Hf2Ge [I4/mcm] by DFT (r2SCAN) => mean energy of a set of vacancies 3.32 eV
Sr23CaZr4O32 [Cmmm] by r²SCAN0 => energy of formation -3.17 eV per atom
Li3TaO4(100) surface [P2/c] by DFT (r2SCAN) => surface energy 0.74 J/m²
GdCuGe [P63/mmc] by DFT (r2SCAN) (remark: the magnetic order is undecided) => largest atomic moment 7.06 μB, magnetisation 1.40 T, size of the spin polarisation at Fermi level 73 %, lead of parallel spins over the best other order 0.0 meV per magnetic atom
Bi2WO6 [Pca21] by r²SCAN+rVV10 => computed least direct gap 2.50 eV
Y6MnBi2 [P-62m], double counting: fixed, kelvin: 600 by r²SCAN+DMFT at 600 K with a fixed double counting, paramagnetic => paramagnet's gap by DMFT 0.0 eV
Rh2InTe(010) surface [P21/c] by DFT (r2SCAN) => surface energy 0.99 J/m²
Mg4CdTl3 [P4/mmm] by DFT (r2SCAN) => bulk modulus 42 GPa
CaYMg6(010) surface [Amm2] by DFT (r2SCAN) => surface energy 0.83 J/m²
In6SnBr8 [R-3], (11-20) surface by r²SCAN+rVV10 => surface energy 0.19 J/m²
La3GaO6 [Cmc21] by DD-RSH-CAM with spin-orbit coupling => computed band gap 6.75 eV
Sc2Mg2Ti [I4/mmm] by DFT (r2SCAN) => volume 22.3 Å³ per atom
Ag2SiS3 [P21/c], (001) surface by r²SCAN+rVV10 => semilocal electron affinity 3.84 eV, semilocal ionisation energy 5.67 eV
scheelite-type BaMoO4 [I41/a] by r²SCAN+U, at 300 K with vibrations => volume at 300 K with vibrations by r2SCAN+U 16.99 Å³ per atom [experiment: volume 16.67 Å³/atom (298 K, diffraction)]
Cd11V(CN2)12(33-1) surface [C2/m] by DFT (r2SCAN) => surface energy 0.43 J/m²
HfZrO(001) surface [P21/c] by DFT (r2SCAN) => work function 3.21 eV